Simulation summary

inverse spinel MgIn2S4 (#74) was studied in optB86b-vdW (remark: in the model cell's axes, which needn't be the real crystal's), where its C11 equals 119 GPa, its C12 equals 35.8 GPa, its C13 equals 61.0 GPa, its C33 equals 87.9 GPa, its C44 equals 37.9 GPa and its C66 equals 13.5 GPa.
Within revPBE+D3, antifluorite Li2Se (Fm-3m) is found to have a cell length a of 5.781 Å. In experiments on it, a = 6.002 Å (antifluorite).
Within HLE17, Nd3Te4 (I-43d) (on the r2SCAN+rVV10 structure) (remark: 4f levels left out) is found to have a computed bandgap of 0.00 eV.
Within DFT-PBE, calcite-type VBO3 is found to have an E_f of -2.30 eV atom⁻¹.
Within BLYP, zinc-blende ZnS (F-43m) is found to have a static ε_r of 10.1. As measured, it has a static permittivity of 7.9 (sphalerite, above 1 MHz).
rocksalt EuSe was studied in LAK, where its E_f equals -2.18 eV atom⁻¹. In the lab, it shows a formation enthalpy of -392.5 kJ/mol.
Within DFT (r2SCAN), D03 Fe3Al is found to have a net spin moment of 1.86 μB per atom. As measured, it has a saturation moment per atom of 1.3 μB.
chalcopyrite MgSiP2 was studied in rVV10, where its cell length a equals 5.732 Å and its c lattice constant equals 10.369 Å. Experimentally, it has a = 5.72, c = 10.12 Å (chalcopyrite, 298 K).
Within B3LYP, In4Te3 (#58) (remark: it relaxed far from the starting structure) is found to have a computed bandgap of 1.12 eV. Experimentally, In4Te3 (Pnnm) has a band gap of 0.46 eV.
Within DFT-PBE, GdAlO3 perovskite is found to have a cell length a of 5.373 Å, a b-axis length of 7.509 Å and a c lattice constant of 5.281 Å. In the lab, it shows a = 5.305, b = 7.449, c = 5.254 Å (295 K, diffraction, on the paper's own axes).
Within HSE06+D3, half-Heusler GdPdBi is found to have a cell volume per atom of 23.9 Å3/atom.
FeI2 (#164) was studied in HSEsol, where its cell length a equals 4.020 Å and its c lattice constant equals 6.947 Å. When it is measured, a = 4.04, c = 6.75 Å (CdI2 type).
tolbachite (CuCl2) was studied in DFT-PBE (remark: in its own antiferromagnetic order), where its net spin moment equals 0.00 μB per atom.
Within rVV10, cubic BaTiO3 (Pm-3m) is found to have an E_f of -3.35 eV atom⁻¹. Measurements on BaTiO3 (P4mm) find a formation enthalpy of -397.6 kcal/mol (298 K).
LuSi (#63) was studied in PET-MAD (a learned potential that was trained on r2SCAN), at its own relaxed structure and not DFT's, where its E_f equals -0.85 eV atom⁻¹.
chalcopyrite ZnSiAs2 (#122) was studied in DFT-PBEsol, where its cell length a equals 5.586 Å and its c lattice constant equals 10.912 Å. In experiments on it, a = 5.612, c = 10.887 Å (chalcopyrite, single crystal, 300 K, X-ray Bond method).
Within r2SCAN0, Ba5(BO3)3F (#62) is found to have a computed bandgap of 6.71 eV. As measured, it has an optical gap of 5.42 eV (orthorhombic, Sr5(BO3)3F type, single crystal, 80 K, optical absorption).
CoTiO3 (R-3) was studied in r2SCAN+rVV10 (remark: the highest of several in any direction; with HSE06's ε∞), where its Γ-point LO phonon wavenumber equals 781 cm^-1.
Within r2SCANh, α-MnAs is found to have an E_f of -0.46 eV atom⁻¹. Measurements on MnAs (P63/mmc) find a formation enthalpy of -57.7 kJ/mol (NiAs type, 298 K).
Pd2Ga (Pnma) was studied in DFT-PBE, where its cell volume per atom equals 15.0 Å3/atom. Experiment gives it a volume of 14.54 Å³/atom (diffraction).
Within DFT (r2SCAN), AlN (F-43m) is found to have a Γ-point TO mode frequency of 664 cm^-1. Experimentally, it has a zone-centre TO phonon of 655 cm⁻¹ (zincblende).
Within revPBE+D3, PbTaSe2 (P-6m2) is found to have a cell volume per atom of 23.4 Å3/atom. Experimentally, it has a volume of 23.96 Å³/atom (diffraction).
Within G0W0 from r2SCAN, plus r2SCAN's shift by spin-orbit coupling, ZnWO4 (#13) (r2SCAN-optimized structure) is found to have a computed lowest direct bandgap of 4.57 eV.
Within PBE+D3, Reuss's bound, as under hydrostatic pressure, BaMgF4 (#36) is found to have a bulk modulus of 55 GPa. When BaMgF4 (Cmc21) is measured, the bulk modulus is 60.65 GPa (orthorhombic, 293 K, adiabatic, Hill average of measured single-crystal constants, ultrasonic pulse).
Within DFT-PBE, K4Nb2S11 (#29) is found to have a cell volume per atom of 27.7 Å3/atom. In the lab, K4Nb2S11 (Pca21) shows a volume of 25.87 Å³/atom (293 K, diffraction).
Within vdW-DF-cx, double perovskite Ba2MgWO6 (Fm-3m) (remark: without LO-TO splitting) is found to have a highest optical phonon frequency at Γ of 806 cm^-1. As measured, Ba2MgWO6 (Fm-3m) has a highest zone-centre phonon of 807 cm⁻¹ (300 K, Raman spectroscopy).
Within DFT (r2SCAN), chalcopyrite CuInSe2 (I-42d) is found to have a binding energy per atom relative to free atoms of 3.40 eV atom⁻¹. As measured, CuInSe2 (I-42d) has a cohesive energy of 3.239 eV per atom (heat of atomization).
Within RPBE, Cs (Im-3m) (remark: from a calculation that gave no moduli) is found to have a C11 of 1.8 GPa, a C12 of 1.6 GPa, a C13 of 1.6 GPa, a C33 of 1.8 GPa, a C44 of 1.2 GPa and a C66 of 1.2 GPa. In the lab, Cs (Im-3m) shows a C11 of 2.47 GPa (bcc), a C12 of 2.09 GPa (bcc, single crystal, 78 K) and a C44 of 1.48 GPa (bcc, single crystal, 78 K).
Within PBE0, NiO (#225) is found to have a Γ-point TO mode frequency of 381 cm^-1. When it is measured, the zone-centre TO phonon is 401 cm⁻¹ (298 K, infrared absorption).
zabuyelite (Li2CO3) was studied in MACE-MPA-0 (a learned potential that was trained on PBE), at its own relaxed structure and not DFT's, where its cell volume per atom equals 10.2 Å3/atom. In the lab, Li2CO3 (C2/c) shows a volume of 9.74 Å³/atom (diffraction).
Na2ZnGe2S6 (#9) was studied in optB88-vdW, where its cell length a equals 7.249 Å, its b-axis length equals 12.423 Å, its c lattice constant equals 11.536 Å and its unit-cell angle β equals 99.89 deg.
orthorhombic SnSe (#62) was studied in BLYP (remark: it relaxed far from the starting structure), where its E_f equals -0.42 eV atom⁻¹. When it is measured, the formation enthalpy is -21.5 kcal/mol, or -0.466 eV/atom (298 K).